Calculated properties

At the r²SCAN+rVV10 level, antifluorite lithium polonide shows a V/N of 25 Å^3/atom.
At the PET-OMat-S (machine-learned potential) level, tetragonal GeSi5 (space group I-4m2, No. 119) (uniaxial [001] strain of -1.6%) shows a V/N of 21 Å^3/atom.
At the DFT-LDA level, cubic Sc6Mg2C (space group Fm-3m, No. 225) shows a V/N of 20 Å^3/atom.
At the DFT (PBEsol) level, triclinic SnHgCu2SeSTe2 (space group P1, No. 1) shows a V/N of 26 Å^3/atom.
At the DFT (PBEsol) level, tetragonal WMoGa2O8F2 (space group P-4m2, No. 115) (uniaxial [100] strain of -1.6%) shows a V/N of 13 Å^3/atom.
According to mBEEF, A15 Nb3Si (space group Pm-3n, No. 223) has a V/N of 16 Å^3/atom. Experiment gives Nb3Si (Pm-3m) a volume of 18.79 Å³/atom (diffraction).
At the PET-OMat-S (machine-learned potential) level, tetragonal SnMg3S4 (space group P4/mmm, No. 123) shows a V/N of 20 Å^3/atom.
At the rVV10 level, rhombohedral Zn2Pb3Se5 (space group R3m, No. 160) (+2% biaxial strain parallel to (0001)) shows a V/N of 29 Å^3/atom.